Computed values

Calculations on ScGaAlN3 in Imm2 (-3% biaxial strain in the (001) plane) with r2SCAN yield a length of lattice vector a of 2.914 Å, a lattice constant b of 4.221 Å, a lattice parameter c of 9.118 Å, a theoretical density of 5.439 g cm⁻³, an average nearest-neighbor distance of 2.040 Å and a shortest N–neighbor distance in the first coordination shell of 2.005 Å.

Calculations on SnGeSi₆ in P-42m, #111 (+1.2% equibiaxial strain in (001)) with r2SCAN yield a length of lattice vector a of 5.672 Å, a lattice parameter c of 5.559 Å, a theoretical density of 3.341 g cm⁻³, an average nearest-neighbor distance of 2.419 Å, a shortest Ge–neighbor distance in the first coordination shell of 2.431 Å and a longest center-to-vertex distance in the Ge coordination polyhedron of 2.431 Å.

With r2SCAN, we obtain for Al₅N₂P₂Sb in R3m, #160 (uniaxially strained by +0.75% along [11-20]) a length of lattice vector a of 3.595 Å, a lattice parameter c of 46.36 Å, a theoretical density of 3.310 g cm⁻³, an average nearest-neighbor distance of 2.116 Å, a shortest Al–neighbor distance in the first coordination shell of 1.859 Å and a longest center-to-vertex distance in the Al coordination polyhedron of 2.355 Å.

Calculations on Hg₂Zn₃SSe₄ in R3m, #160 (+3.6% equibiaxial strain in (11-20)) with r2SCAN yield a length of lattice vector a of 4.184 Å, a lattice parameter c of 52.57 Å, a theoretical density of 6.112 g cm⁻³, an average nearest-neighbor distance of 2.513 Å, a shortest S–neighbor distance in the first coordination shell of 2.359 Å and a longest center-to-vertex distance in the S coordination polyhedron of 2.596 Å.

With HSE06, we obtain for Cu₂CdSiSe₄ in Pmn2₁, #31 (uniaxially strained by +3% along [010]) a length of lattice vector a of 7.949 Å, a lattice constant b of 7.071 Å, a lattice parameter c of 6.561 Å, a theoretical density of 5.255 g cm⁻³, an average nearest-neighbor distance of 2.376 Å and a shortest Se–neighbor distance in the first coordination shell of 2.296 Å.

With HSE06, we obtain for LiNbO₃ in P4mm, #99 a length of lattice vector a of 3.883 Å, a lattice parameter c of 4.117 Å, a theoretical density of 3.954 g cm⁻³, an average nearest-neighbor distance of 1.909 Å and a d_min(Nb–any atom) of 1.764 Å. Experiment gives LiNbO3 (R3c) a density of 4700 kg/m³ (single crystal, trigonal 3m).

Calculations on MgAuZn₂Se₄ in I-42m, #121 with r2SCAN yield a length of lattice vector a of 5.630 Å, a lattice parameter c of 12.23 Å, a theoretical density of 5.720 g cm⁻³, an average nearest-neighbor distance of 2.479 Å, a shortest Zn–neighbor distance in the first coordination shell of 2.447 Å and a longest center-to-vertex distance in the Zn coordination polyhedron of 2.447 Å.

Calculations on η-Ti₃N₂ (at p = 10 GPa) with r2SCAN yield a length of lattice vector a of 2.954 Å, a lattice parameter c of 21.22 Å, a theoretical density of 5.330 g cm⁻³, an average nearest-neighbor distance of 2.069 Å, a shortest N–neighbor distance in the first coordination shell of 2.061 Å and a longest center-to-vertex distance in the N coordination polyhedron of 2.099 Å.

With r2SCAN, we obtain for RhCuTe4 in P2/m a length of lattice vector a of 5.411 Å, a lattice constant b of 3.971 Å, a lattice parameter c of 7.202 Å, a theoretical density of 7.263 g cm⁻³, an average nearest-neighbor distance of 2.622 Å and an interaxial angle β in the conventional cell of 91.04 degrees.

With r2SCAN, we obtain for In₄P₃As in P3m1, #156 a length of lattice vector a of 4.204 Å, a lattice parameter c of 13.81 Å, a theoretical density of 4.928 g cm⁻³ and an average nearest-neighbor distance of 2.571 Å.

Calculations on ZrCu₂Zn in Fm-3m, #225 with r2SCAN yield a length of lattice vector a of 6.161 Å, a theoretical density of 8.059 g cm⁻³ and an average nearest-neighbor distance of 2.668 Å. Experimentally, it has a = 6.18 Å (diffraction).

Calculations on 1T-ZrTe₂ in P-3m1, #164 (uniaxially strained by +3% along [1-100]) with r2SCAN+D3(BJ) yield a length of lattice vector a of 4.070 Å, a lattice parameter c of 6.662 Å, a theoretical density of 6.129 g cm⁻³, an average nearest-neighbor distance of 2.904 Å, a shortest Zr–neighbor distance in the first coordination shell of 2.904 Å and a longest center-to-vertex distance in the Zr coordination polyhedron of 2.926 Å. When unstrained ZrTe2 (P-3m1) is measured, the density is 6.38 g/cm³. When unstrained ZrTe2 (octahedral, P-3m1) is measured, a = 3.95, c = 6.63 Å (metal-rich sample).

With HSE06, we obtain for CsAcSeTe in R3m, #160 (uniaxially strained by -0.8% along [0001]) a length of lattice vector a of 4.761 Å, a lattice parameter c of 25.86 Å, a theoretical density of 5.560 g cm⁻³, an average nearest-neighbor distance of 3.348 Å, a shortest Te–neighbor distance in the first coordination shell of 3.336 Å and a longest center-to-vertex distance in the Te coordination polyhedron of 3.336 Å.

Calculations on In₂PAs in P3m1, #156 with r2SCAN yield a length of lattice vector a of 4.239 Å, a lattice parameter c of 13.93 Å, a theoretical density of 5.141 g cm⁻³, an average nearest-neighbor distance of 2.588 Å, a shortest P–neighbor distance in the first coordination shell of 2.566 Å and a longest center-to-vertex distance in the P coordination polyhedron of 2.582 Å.

Calculations on Sb₂Se₅ in Fdd2, #43 with PBEsol yield a length of lattice vector a of 13.36 Å, a lattice constant b of 30.06 Å, a lattice parameter c of 5.335 Å, a theoretical density of 3.957 g cm⁻³ and an average nearest-neighbor distance of 2.500 Å.

With r2SCAN, we obtain for Al3NPAs in Imm2 (-2% biaxial strain in the (001) plane) a length of lattice vector a of 3.604 Å, a lattice constant b of 3.607 Å, a lattice parameter c of 15.49 Å, a theoretical density of 3.313 g cm⁻³, an average nearest-neighbor distance of 2.169 Å and a shortest N–neighbor distance in the first coordination shell of 2.010 Å.

Calculations on Sc₂YAl₂N₅ in R3m, #160 (+1.5% equibiaxial strain in (0001)) with HSE06 yield a length of lattice vector a of 3.164 Å, a lattice parameter c of 37.88 Å, a theoretical density of 4.593 g cm⁻³, an average nearest-neighbor distance of 2.200 Å, a shortest Al–neighbor distance in the first coordination shell of 2.135 Å and a longest center-to-vertex distance in the Al coordination polyhedron of 2.160 Å.

Calculations on Pt₂CuAl₃ in P4/mmm, #123 with r2SCAN yield a length of lattice vector a of 3.110 Å, a lattice parameter c of 8.658 Å, a theoretical density of 10.60 g cm⁻³, an average nearest-neighbor distance of 2.622 Å and a mean nearest-neighbour (NN) distance of platinum for a coordination number of 8 of 2.645 Å.

With r2SCAN, we obtain for Fe2CrCSn in P4/mmm (-1.5% uniaxial strain along [001]) a length of lattice vector a of 3.914 Å, a lattice parameter c of 4.000 Å, a theoretical density of 7.977 g cm⁻³, an average nearest-neighbor distance of 2.128 Å, a shortest Fe–neighbor distance in the first coordination shell of 1.957 Å and a longest center-to-vertex distance in the Fe coordination polyhedron of 1.957 Å.

With r2SCAN, we obtain for SrAuIn₂Ge in I4mm, #107 (uniaxially strained by -0.5% along [110]) a length of lattice vector a of 4.545 Å, a lattice parameter c of 11.89 Å, a theoretical density of 7.935 g cm⁻³, an average nearest-neighbor distance of 2.810 Å, a shortest Au–neighbor distance in the first coordination shell of 2.519 Å and a longest center-to-vertex distance in the Au coordination polyhedron of 2.799 Å.

With r2SCAN, we obtain for Sc2Te3 in R-3c a length of lattice vector a of 7.270 Å, a lattice parameter c of 20.00 Å, a theoretical density of 5.144 g cm⁻³ and an average nearest-neighbor distance of 2.912 Å. Experiment gives Sc2Te3 (phase not stated) a density of 5.29 g/cm³.

Calculations on InAlN2 in R3m (+1.6% biaxial strain in the (10-10) plane) with r2SCAN yield a length of lattice vector a of 3.286 Å, a lattice parameter c of 16.69 Å, a theoretical density of 5.347 g cm⁻³, an average nearest-neighbor distance of 1.960 Å, a shortest N–neighbor distance in the first coordination shell of 1.872 Å and a longest center-to-vertex distance in the N coordination polyhedron of 2.208 Å.

With r2SCAN, we obtain for Cu₂SnS₂Se in Cmc2₁, #36 a length of lattice vector a of 11.63 Å, a lattice constant b of 6.729 Å, a lattice parameter c of 6.450 Å, a theoretical density of 5.116 g cm⁻³ and an average nearest-neighbor distance of 2.341 Å.

Calculations on K₂SbBr₅ in C2, #5 with r2SCAN yield a length of lattice vector a of 14.03 Å, a lattice constant b of 6.226 Å, a lattice parameter c of 9.380 Å, a theoretical density of 2.900 g cm⁻³, an average nearest-neighbor distance of 2.861 Å and an interaxial angle β in the conventional cell of 123.1 degrees.

With r2SCAN, we obtain for PdSn₂ in Fm-3m, #225 a length of lattice vector a of 6.481 Å, a theoretical density of 8.390 g cm⁻³ and an average nearest-neighbor distance of 2.806 Å.

With r2SCAN, we obtain for YTiRu2 in P4/mmm a length of lattice vector a of 3.189 Å, a lattice parameter c of 6.625 Å, a theoretical density of 8.353 g cm⁻³ and an average nearest-neighbor distance of 2.741 Å.

Calculations on Ti6CuTe2 in P-62m with r2SCAN yield a length of lattice vector a of 7.110 Å, a lattice parameter c of 3.621 Å, a theoretical density of 6.348 g cm⁻³ and an average nearest-neighbor distance of 2.659 Å.

With r2SCAN, we obtain for BaSrAg₄Ge₂Si₂ in Amm2, #38 a length of lattice vector a of 6.373 Å, a lattice constant b of 6.388 Å, a lattice parameter c of 10.62 Å, a theoretical density of 6.591 g cm⁻³, an average nearest-neighbor distance of 2.693 Å and a shortest Ba–neighbor distance in the first coordination shell of 3.387 Å.

Calculations on A15 Mo₃Ge with r2SCAN yield a length of lattice vector a of 4.940 Å, a theoretical density of 9.928 g cm⁻³, an average nearest-neighbor distance of 2.543 Å and a mean nearest-neighbour (NN) distance of germanium for a coordination number of 12 of 2.762 Å. In the lab, Mo3Ge (Pm-3n) shows a = 4.93 Å (cubic) and a density of 9.7 g/cm³ (cubic).

Calculations on Cu₃TaS₂Te₂ in Cmm2, #35 (at p = 4 GPa) with r2SCAN yield a length of lattice vector a of 7.828 Å, a lattice constant b of 8.006 Å, a lattice parameter c of 5.520 Å, a theoretical density of 6.634 g cm⁻³, an average nearest-neighbor distance of 2.368 Å and a shortest S–neighbor distance in the first coordination shell of 2.308 Å.

Calculations on rock-salt NbC in Fm-3m (+2.25% uniaxial strain along [111]) with PBEsol yield a length of lattice vector a of 4.466 Å, a theoretical density of 7.827 g cm⁻³, an average nearest-neighbor distance of 2.233 Å, a shortest Nb–neighbor distance in the first coordination shell of 2.233 Å, a longest center-to-vertex distance in the Nb coordination polyhedron of 2.233 Å and an avg. transverse strain ε_T of -0.591 %. Experimentally, unstrained NbC (Fm-3m) has a = 4.469 Å (diffraction). Experimentally, unstrained NbC (NaCl type, Fm-3m) has a density of 7.76 g/cm³.

With r2SCAN, we obtain for RhAl3 in P63/mmc a length of lattice vector a of 4.255 Å, a lattice parameter c of 7.743 Å, a theoretical density of 5.028 g cm⁻³, an average nearest-neighbor distance of 2.502 Å and a d_min(Rh–any atom) of 2.457 Å.